Calculated properties

We ran PET-OMAD-S (machine-learned potential) on zinc-blende GaP in F-43m and found that its VRH Poisson's ratio is 0.259, its longitudinal wave velocity of the polycrystalline aggregate is 5.771 km s⁻¹, its transverse acoustic velocity v_T in polycrystalline form is 3.291 km s⁻¹ and its Debye temperature from elastic constants is 400.5 K. Experimentally, it has a Poisson's ratio of 0.31 (single crystal), a longitudinal speed of sound of 6.33 km/s, a transverse speed of sound of 3.75 km/s and a Debye temperature of 445 K (cubic, 300 K). We ran DFT-PBE on YCuZn2 in Fm-3m, #225 and found that its VRH Poisson's ratio is 0.401, its longitudinal wave velocity of the polycrystalline aggregate is 3.829 km s⁻¹, its transverse acoustic velocity v_T in polycrystalline form is 1.559 km s⁻¹ and its Debye temperature from elastic constants is 202.7 K. We ran PET-OMAD-S (machine-learned potential) on ordered In0.25Ga0.75Sb in P-43m, #215 and found that its VRH Poisson's ratio is 0.276, its H_V (empirical estimate) is 3.795 GPa, its longitudinal wave velocity of the polycrystalline aggregate is 3.805 km s⁻¹, its transverse acoustic velocity v_T in polycrystalline form is 2.116 km s⁻¹ and its Debye temperature from elastic constants is 225.8 K. We ran PET-MAD-S 1.6 (machine-learned potential) on SnPb3SeS3 in Pm-3m, #221 and found that its VRH Poisson's ratio is 0.289, its longitudinal wave velocity of the polycrystalline aggregate is 3.571 km s⁻¹, its transverse acoustic velocity v_T in polycrystalline form is 1.944 km s⁻¹ and its Debye temperature from elastic constants is 215.2 K. When Co3RuSi8 in Pm-3m is calculated with GFN1-xTB (tight binding), the VRH Poisson's ratio is 0.436, the longitudinal wave velocity of the polycrystalline aggregate is 6.189 km s⁻¹, the transverse acoustic velocity v_T in polycrystalline form is 2.091 km s⁻¹ and the Debye temperature from elastic constants is 290.9 K. We ran DFT-PBEsol on ordered Sn0.25Si0.5Ge0.25O2 in P1, #1 (remark: doubtful: two programs disagree under PBEsol) and found that its VRH Poisson's ratio is -0.044, its longitudinal wave velocity of the polycrystalline aggregate is 3.484 km s⁻¹, its transverse acoustic velocity v_T in polycrystalline form is 2.515 km s⁻¹ and its Debye temperature from elastic constants is 325.0 K. When ordered Ba0.5Sr0.5ZrO3 in Fm-3m, #225 is calculated with rigid-ion Morse (force field), the VRH Poisson's ratio is 0.261, the longitudinal wave velocity of the polycrystalline aggregate is 7.448 km s⁻¹, the transverse acoustic velocity v_T in polycrystalline form is 4.234 km s⁻¹ and the Debye temperature from elastic constants is 573.6 K. We ran DFT-PBEsol on Sr2ZnTeO6 in Fm-3m, #225 and found that its VRH Poisson's ratio is 0.279, its longitudinal wave velocity of the polycrystalline aggregate is 6.219 km s⁻¹, its transverse acoustic velocity v_T in polycrystalline form is 3.441 km s⁻¹ and its Debye temperature from elastic constants is 492.2 K. When B2 YCu is calculated with DFT-PBEsol, the VRH Poisson's ratio is 0.298, the longitudinal wave velocity of the polycrystalline aggregate is 4.495 km s⁻¹, the transverse acoustic velocity v_T in polycrystalline form is 2.411 km s⁻¹ and the Debye temperature from elastic constants is 295.0 K. Measurements on it find a Poisson's ratio of 0.3 (from measured elastic constants). Measurements on YCu (Pnma) find a Debye temperature of 260 K (calorimetric, calorimetry 2-80 K). When rocksalt lithium bromide in Fm-3m, #225 is calculated with DFT-PBE, the VRH Poisson's ratio is 0.247, the longitudinal wave velocity of the polycrystalline aggregate is 3.728 km s⁻¹, the transverse acoustic velocity v_T in polycrystalline form is 2.161 km s⁻¹ and the Debye temperature from elastic constants is 259.1 K. When LiBr (Fm-3m) is measured, the Poisson's ratio is 0.253 (rock salt, 295 K, Hill average of single-crystal elastic constants, ultrasonic pulse), the longitudinal speed of sound is 3.621 km/s (isotropic speed), the transverse speed of sound is 2.059 km/s (rock salt, 300 K, Hill average of single-crystal elastic constants, ultrasonic pulse) and the Debye temperature is 249 K (NaCl structure, 298 K, from elastic constants, from room-temperature elastic constants). We ran GFN1-xTB (tight binding) on ordered Sn0.125Si0.875C in F-43m, #216 and found that its VRH Poisson's ratio is 0.236, its H_V (empirical estimate) is 19.13 GPa, its longitudinal wave velocity of the polycrystalline aggregate is 9.923 km s⁻¹, its transverse acoustic velocity v_T in polycrystalline form is 5.835 km s⁻¹ and its Debye temperature from elastic constants is 853.7 K. We ran GFN1-xTB (tight binding) on zinc-blende AlP in F-43m and found that its VRH Poisson's ratio is 0.266, its longitudinal wave velocity of the polycrystalline aggregate is 7.168 km s⁻¹, its transverse acoustic velocity v_T in polycrystalline form is 4.049 km s⁻¹ and its Debye temperature from elastic constants is 482.1 K. In the lab, it shows a Debye temperature of 687 K (300 K). When Na2O in Fm-3m is calculated with DFT-PBEsol, the VRH Poisson's ratio is 0.229, the longitudinal wave velocity of the polycrystalline aggregate is 6.133 km s⁻¹, the transverse acoustic velocity v_T in polycrystalline form is 3.637 km s⁻¹ and the Debye temperature from elastic constants is 496.6 K. We ran DFT-PBE on rocksalt sodium bromide in Fm-3m, #225 and found that its VRH Poisson's ratio is 0.252, its longitudinal wave velocity of the polycrystalline aggregate is 3.343 km s⁻¹, its transverse acoustic velocity v_T in polycrystalline form is 1.924 km s⁻¹ and its Debye temperature from elastic constants is 211.3 K. When it is measured, the Poisson's ratio is 0.267 (rock salt, 300 K, Hill average of single-crystal constants, ultrasonic pulse), the longitudinal speed of sound is 3.357 km/s (rock salt, 298 K, Hill average of single-crystal elastic constants, ultrasonic pulse), the transverse speed of sound is 1.928 km/s (rock salt, 298 K, Hill average of single-crystal elastic constants, ultrasonic pulse) and the Debye temperature is 224 K (NaCl structure, 298 K, from elastic constants). We ran DFT-PBE on gallium monoarsenide (GaAs) (remark: doubtful) and found that its VRH Poisson's ratio is 0.226 and its longitudinal wave velocity of the polycrystalline aggregate is 4.730 km s⁻¹. When GaAs (F-43m) is measured, the Poisson's ratio is 0.24 and the longitudinal speed of sound is 5150 m/s. When FeCoTi2 in Fm-3m, #225 is calculated with DFT-PBEsol, the VRH Poisson's ratio is 0.324, the longitudinal wave velocity of the polycrystalline aggregate is 6.525 km s⁻¹, the transverse acoustic velocity v_T in polycrystalline form is 3.332 km s⁻¹ and the Debye temperature from elastic constants is 478.6 K.